DFT results

TiMoNi2Si4 in P2/m | PBEsol (remark: doubtful: it includes the strain energy of another functional's geometry) | formation energy: -0.48 eV per atom
Li5NbO5 in C2/m | PBE | density: 3.169 g/cm³ | mean distance to the nearest neighbour: 1.972 Å | lattice constant a: 9.770 Å | lattice constant b: 4.033 Å | lattice constant c: 5.832 Å | β of the conventional cell: 108.8 °
Ba2LaTaO6 in R-3 | PBE (remark: doubtful) | hole mass (harmonic mean over directions): 5.162 m_e
PbCl2 in P4_2/mnm | HSE06@PBE | calculated band gap: 3.87 eV [experimental value: PbCl2 (orthorhombic, Pnma): band gap 4.86 eV (5 K, from n=1 and n=2 excitons, assumed hydrogenic, exciton series)]
Na2Zn2SiSe in P4mm, -1.5% equibiaxial strain in (001) | PET-OMAD-S (machine-learned potential) | volume: 20.0 Å³ per atom
Li4AuInSn2 in R-3m | PBE | calculated band gap: 0.00 eV
Pb4SSe3 in Pmm2 | B3LYP | calculated smallest direct gap: 1.440 eV
B7N4P3 in R3m, +1.5% equibiaxial strain in (0001) | PET-MAD-S 1.6 (machine-learned potential) | energy relative to the unstrained cell: 5.986 meV/atom | mean in-plane stress, positive in tension: 7.447 GPa
HgZn2Te3 in P63mc | r2SCAN | elastic Debye temperature: 186.4 K
TaReS4 in P-6m2 | rVV10 | density of states within about 0.2 eV of the Fermi level: 0.699 states/eV per atom | spin polarisation near the Fermi level: 6.76 % | largest spin moment on one atom: 0.267 μB
SnS2O6 in Pa-3 | MACE-MPA-0 (machine-learned potential) | longitudinal speed of sound in a polycrystal: 5.316 km/s | transverse speed of sound in a polycrystal: 2.803 km/s | elastic Debye temperature: 373.8 K
greenockite (CdS), +2.4% (11-20) biaxial strain, out-of-plane dimension fixed | PBEsol | hole mass (harmonic mean over directions): 0.306 m_e | energy relative to the unstrained cell: 10.44 meV/atom | mean in-plane stress, positive in tension: 2.974 GPa [experimental value: unstrained CdS (P63mc): hole mass 0.8 m_e (density-of-states)]
Cu2TlTe2 in I4/mmm | PBEsol | calculated band gap: 0.00 eV
Ni3Fe in R-3m | LDA (remark: doubtful: it includes the strain energy of another functional's geometry) | formation energy: 0.05 eV per atom
MgS2 in R-3m | r2SCAN+D4 | bulk modulus: 65 GPa
NaLiTa2O6 in Cmmm | SevenNet-l3i5 (machine-learned potential) | shear modulus (Hill average): 100.1 GPa | Young's modulus (Hill average): 241.6 GPa | Poisson's ratio (Hill average): 0.207 | longitudinal speed of sound in a polycrystal: 6.324 km/s | transverse speed of sound in a polycrystal: 3.843 km/s | elastic Debye temperature: 552.8 K
Ir2PtNiSi4 in Pm | SevenNet-0 (machine-learned potential) | shear modulus (Hill average): 39.21 GPa | Young's modulus (Hill average): 108.4 GPa | Poisson's ratio (Hill average): 0.382 | longitudinal speed of sound in a polycrystal: 4.345 km/s | transverse speed of sound in a polycrystal: 1.896 km/s | elastic Debye temperature: 262.8 K
c-BP, +2.4% equibiaxial strain in (001) | PET-MAD-S 1.6 (machine-learned potential) | energy relative to the unstrained cell: 14.65 meV/atom | mean in-plane stress, positive in tension: 8.198 GPa
Cd2ZnF6 in Immm, at a pressure of 12 GPa | LDA | mean electron effective mass: 0.37 electron masses
LiBeP in P4/nmm | PBE | volume: 13.0 Å³ per atom [experimental value: volume 13.15 Å³/atom (diffraction)]
VO2(R), at a pressure of 2.5 GPa | PBEsol | density of states within about 0.2 eV of the Fermi level: 0.838 states/eV per atom
ordered W0.5Mo0.5S0.5Se1.5 in Cm, +5.4% [010]/[100] shear strain | PBE+D3(BJ) (remark: without LO-TO splitting) | highest zone-center phonon frequency: 399 cm⁻¹
Pb3HfTi2O9 in Pmm2 | revTPSS (remark: doubtful) | mean electron effective mass: 1.22 electron masses
ordered InTa0.5Nb0.5O4 in I-4m2 | LDA | density: 7.313 g/cm³ | mean distance to the nearest neighbour: 1.993 Å | lattice constant a: 6.426 Å | lattice constant c: 6.945 Å | mean distance from the In site to its 4 nearest neighbours: 1.990 Å
NaSn3 in Pm-3m | AM05 | lowest optical phonon at the zone centre (negative if imaginary): 49.80 cm⁻¹
LuGaAl2O6 in R3, +2.4% (10-10) biaxial strain, out-of-plane dimension fixed | PBE | energy relative to the unstrained cell: 13.37 meV/atom | mean in-plane stress, positive in tension: 8.505 GPa
Ru4Rh2CoNiAl8 in Cmmm | vdW-DF-C09 | volume: 13.0 Å³ per atom
NbWMo2Se8 in P3m1, at a pressure of 4 GPa | PBEsol | density of states within about 0.4 eV of the Fermi level: 0.217 states/eV per atom
Li4SiCS6 in C2 | PBE | mean electron effective mass: 1.20 electron masses
Pb2ZrSnO6 in Pmm2 | r2SCAN | energy relative to the Imm2 order: 8.482 meV/atom
spinel GeFe2O4, +1.5% (111) biaxial strain, out-of-plane dimension fixed | PET-OMat-S (machine-learned potential) | energy relative to the unstrained cell: 5.473 meV/atom | mean in-plane stress, positive in tension: 5.071 GPa
cubic K2PtBr6, +1.5% equibiaxial strain in (001) | HSE06@PBE | calculated band gap: 1.80 eV